Calculated properties

crystal & symmetry & case & method & result & expt. \\
\hline
SbTiO$_3$ (11$\bar{2}$0) surface & R3m & film thickness 8.5 Å & r²SCAN & calculated band gap 0.00 eV & - \\
CsKBr$_2$ (11$\bar{2}$0) surface & R$\bar{3}$m & film thickness 7.5 Å & SCAN & calculated band gap 4.23 eV & - \\
LiAlO$_2$ (lithium aluminium oxide) & P4$_1$2$_1$2 & (001) surface, film thickness 7.9 Å & PBE & mean distance to the nearest neighbour 1.767 Å; distance between the film's outermost nuclei 6.458 Å; shortest distance between two atoms 1.676 Å & - \\
ZrTi$_3$Si$_4$ & Pm & Hf substituting for Zr (HfZr), site fraction 1/4 & PET-OMAD-S (machine-learned potential) & substitution energy 0.20 eV & - \\
1T-palladium ditelluride (10$\bar{1}$0) surface & - & film thickness 14.2 Å & WC & work function 4.76 eV & - \\
SiO2 & Cc & (010) surface, 8.8 Å film & PBE & ionization potential 6.60 eV & SiO2 (amorphous): ionisation energy 9.4 eV \\
NaYZnN$_2$ (100) surface & I4mm & film thickness 5.3 Å & PET-OMAD-S (machine-learned potential) & surface energy 1.34 J/m2 & - \\
CoAg & R-3m & (11-20) surface, 6.8 Å film & WC & work function 4.08 eV & - \\
chalcopyrite copper indium disulfide (110) surface & - & film thickness 5.9 Å & PBEsol+D3 & electron affinity 4.38 eV & CuInS2 (chalcopyrite, I-42d): electron affinity 4.04 eV \\
greenockite (cadmium monosulfide) & - & - & PBEsol & volume 24.8 Å³/atom & volume 25.12 Å³/atom (diffraction) \\
thenardite (disodium sulfate) & Fddd & (010) surface, film thickness 11.9 Å & LDA & ionization potential 6.79 eV & - \\
full-Heusler Co$_2$MnGa (110) surface & - & film thickness 6.0 Å & PBEsol & magnetic moment 1.14 μB/atom & - \\
LiVO$_2$ (11$\bar{2}$0) surface & R$\bar{3}$m & film thickness 5.5 Å & PBEsol & mean distance to the nearest neighbour 1.889 Å; distance between the film's outermost nuclei 4.177 Å; shortest distance between two atoms 1.816 Å & - \\
B27 iron monoboride & - & - & LDA & density of states within about 0.2 eV of the Fermi level 0.808 states/eV per atom; spin polarisation near the Fermi level -70.61 %; largest spin moment on one atom 1.261 μB & ordered moment 1.1 μB (for Fe, 4 K, magnetisation) \\
ZrTiGeSi$_3$ (100) surface & C2 & film thickness 8.6 Å & LDA & work function 4.30 eV & - \\
TiVCN & P4/mmm & neutral N vacancy ($\mathrm{Vac_{N}}$), vs. pure elements, 32 atoms/cell & r²SCAN & formation energy 2.73 eV & - \\